Simulation summary

We ran HSE06 hybrid DFT on Cd1 O9 Pu2 Rb3 [Cm] and found that its computed bandgap energy is 2.38 eV.
We ran HSE06 hybrid DFT on Ba4 Hf5 O15 Sr1 [R-3m] and found that its computed bandgap energy is 5.21 eV.
When Al1 Br4 Rb1 [Pnma] is calculated with HSE06 hybrid DFT, the computed bandgap energy is 5.51 eV.
We ran r2SCAN meta-GGA on Ca3 Ga2 Pd7 [R-3m] and found that its computed bandgap energy is 0.00 eV.
When Ba2 In1 Se5 Zr1 [Cmc21] is calculated with r2SCAN+rVV10, the computed bandgap energy is 0.00 eV.
When In2 O7 Ti2 [C2/m] is calculated with GW (G₀W₀@r2SCAN), the computed bandgap energy is 5.22 eV.
We ran HSE06 hybrid DFT on Si2 Sn1 Te6 [C2/c] and found that its computed bandgap energy is 0.60 eV.
When Pd4Sn [Fdd2] is calculated with r2SCAN meta-GGA, the computed bandgap energy is 0.00 eV.
When SiCH2Cl3 [P21/c] is calculated with HSE06 hybrid DFT, the computed bandgap energy is 6.89 eV.
When C6H5ClIN [P212121] is calculated with HSE06 hybrid DFT, the computed bandgap energy is 4.01 eV.
When H2 Np2 S1 Se1 [P-3m1] is calculated with r2SCAN meta-GGA, the computed bandgap energy is 0.37 eV.
When BiB3O6 [Pca21] is calculated with HSE06 hybrid DFT, the computed bandgap energy is 5.37 eV. In experiments on BiB3O6 (C2), the band gap is 4.55 eV (single crystal).
We ran HSE06 hybrid DFT on Br2 Cl1 Cu2 Rb1 [Cmcm] and found that its computed bandgap energy is 3.48 eV.
When Cs1 Na2 S4 Sb1 [I-42m] is calculated with HSE06 hybrid DFT, the computed bandgap energy is 3.56 eV.
We ran HSE06 hybrid DFT on Cs1 F6 Ge1 Rb1 [P312] and found that its computed bandgap energy is 8.04 eV.
We ran r2SCAN+rVV10 on As1 Be1 Br1 [Cmcm] and found that its computed bandgap energy is 1.58 eV.